Computed values

Compound & Symmetry & System & Theory & Result & measured \\
\hline
BeSiO3 & R-3 & - & hybrid DFT (HSE06) & calculated least direct gap 8.31 eV & - \\
rock-salt EuS & Fm-3m & - & r2SCAN+D3 & volume 24.8 Å³ per atom & volume 26.58 Å³/atom (diffraction) \\
CdInGaTe4 & I-4 & - & DFT (r2SCAN) & density 5.58 g/cm³; energy above competing phases -1 meV/atom; cohesive energy 2.69 eV/atom & - \\
Zr4Ru7As6 & Im-3m & - & DFT-PBE & energy of formation -0.69 eV per atom & - \\
CeU2O6 & I4/mmm & - & r2SCAN+U & net moment 0.44 μB per atom & - \\
Ca1 H4 Rb2 & #139 & - & DFT-PBE & energy of formation -0.32 eV per atom & - \\
B1 Be1 Pt6 & #225 & non-spin-polarized & DFT (r2SCAN) & density 14.15 g/cm³; cohesive energy 5.14 eV/atom; states at Fermi level 1.40 per eV per atom & - \\
dilithium metasilicate (Li$_{2}$SiO$_{3}$) & #36 & - & an optimally tuned hybrid (PBE-based) & calculated excess of the least direct gap over the band gap, by the optimally tuned hybrid 0.34 eV; tuned share of exact exchange at short range 38.2 %; spread of the Wannier function that it's tuned on 1.09 Å² & - \\